Calculated properties

We ran HSE06 on ZnMn2TiO6 (space group R3) (+1.5% biaxial strain parallel to (0001), zero out-of-plane strain) and found that its theoretical band-gap energy is 2.64 eV.
We ran HSE06 on Mg2SSe (space group I41/amd) and found that its theoretical band-gap energy is 3.19 eV.
We ran HSEsol on Ru2Al3 (space group I4/mmm) and found that its theoretical band-gap energy is 0.00 eV.
Experimentally, AgGaSe2 (I-42d) has a band gap of 1.83 eV. We ran PBEsol on chalcopyrite silver gallium selenide (space group I-42d) and found that its theoretical band-gap energy is 0.20 eV.
Experiment gives NbS2 (phase not stated) a band gap of 0 eV (a metal, no gap). When 3R-niobium disulfide (space group R3m) is calculated with r2SCAN, the theoretical band-gap energy is 0.00 eV.
We ran HSE12 on Sr2Ag2PSb (space group P-6m2) (at p = 2 GPa) and found that its theoretical band-gap energy is 0.59 eV.
When GaAlSe3 (space group Cmc21) (+2% strain applied along the [001] axis) is calculated with rev-vdW-DF2, the theoretical band-gap energy is 0.66 eV.
In the lab, unstrained BiSeI (Pnma) shows an optical gap of 1.28 eV (optical absorption). When bismuth selenoiodide (space group P21/m) (ε_biax = +1% in the (100) plane) is calculated with mBEEF, the theoretical band-gap energy is 1.59 eV.
We ran HSE06 on Mo2STe3 (space group P3m1) and found that its theoretical band-gap energy is 0.00 eV.
We ran PBEsol on Pd3AgSn2Sb6 (space group R-3) and found that its theoretical band-gap energy is 0.00 eV.
When Ru2ZnGa (space group I4/mmm) is calculated with HISS, the theoretical band-gap energy is 0.00 eV.
We ran PBEsol on Sr2ZnF6 (space group I4/mmm) and found that its theoretical band-gap energy is 4.24 eV.
We ran rVV10 on C9H9NO2 (space group P-1) (ε_biax = -2.4% in the (001) plane) and found that its theoretical band-gap energy is 2.65 eV.
We ran HSE06 on Cd2LaNi (space group Cmcm) and found that its theoretical band-gap energy is 0.00 eV.
When Mg2Zn3S5 (space group Imm2) (+1% strain along [010], no Poisson relaxation) is calculated with PBEsol, the theoretical band-gap energy is 2.37 eV.
We ran TPSSh on MgCd4Se5 (space group I-4) and found that its theoretical band-gap energy is 1.81 eV.
When FeC4O4 (space group Ibam) (+2% uniaxial strain along [100], other dimensions held) is calculated with r2SCAN0, the theoretical band-gap energy is 4.20 eV.
We ran MS2 on vanadium digermanide (space group P6222) and found that its theoretical band-gap energy is 0.00 eV.
Experiment gives unstrained YBO2Se (Cmc21) a band gap of 3.45 eV (optical). When YBO2Se (space group Cmc21) (+2.4% strain along [010], no Poisson relaxation) is calculated with SG4, the theoretical band-gap energy is 2.41 eV.
We ran PBEsol on InSeO3H (space group P-1) and found that its theoretical band-gap energy is 2.25 eV.
When CoPd2PtTe6 (space group R-3) is calculated with PBEsol+DMFT, the theoretical band-gap energy is 0.00 eV.
When Y2Ni2O7 (space group Fd-3m) is calculated with HISS, the theoretical band-gap energy is 2.36 eV.
When Zr2Ti2Fe2As3 (space group Imm2) is calculated with r2SCAN, the theoretical band-gap energy is 0.00 eV.
We ran HSE06 on copper molybdate (space group Cmcm) (+2.4% strain applied along the [100] axis) and found that its theoretical band-gap energy is 3.45 eV.